Calculated properties

Calculations on R8 Si with SevenNet-l3i5 (machine-learned potential) (remark: doubtful) yield a volume per atom of 18 Å³/atom. When Si (Fd-3m) is measured, the volume is 20.02 Å³/atom (300 K, diffraction).
Calculations on TaTi₂HfSi₄ in Pmmm (pressure: 16 GPa) with MACE-MPA-0 (machine-learned potential) yield a volume per atom of 14 Å³/atom.